* (110)-oriented MgAgAs-type SnAuSc surface, 6.9-Å-thick slab: PBE surface energy 1.2 J/m²
* GdN [Fm-3m], (001) surface, 4.9 Å film: LDA density of states within about 0.2 eV of the Fermi level 0.028 states/eV per atom, spin polarisation near the Fermi level 73.02 %, largest spin moment on one atom 6.790 μB
* PTaC2, 2D sheet: PBE lattice constant a 3.164 Å, height between the outermost atoms 9.329 Å
* MoO3 [P6/mmm]: PBE volume 15 Å³ per atom [experimental value: MoO3 (Pnma): volume 12.69 Å³/atom (diffraction)]
* ZrGeSi4N8 [#12]: PET-OMAD-S (machine-learned potential) (remark: doubtful: the cell and its end members may not have kept one structure) energy of mixing from GeSi2N4 and ZrSi2N4 in the Imma structure 36.30 meV/atom
* La2Mg5Cd3 [C222]: WC calculated band gap 0.0 eV
* Zr4S5O3 [Pm]: r2SCAN (remark: doubtful: the cell and its end members may not have kept one structure) energy of mixing from ZrO2 and ZrS2 in the Pnma structure 75.09 meV/atom
* (11-20)-oriented WC-type niobium mononitride surface, 11.8-Å-thick slab: r2SCAN (remark: doubtful: it includes the strain energy of another functional's geometry) surface energy 3.2 J/m²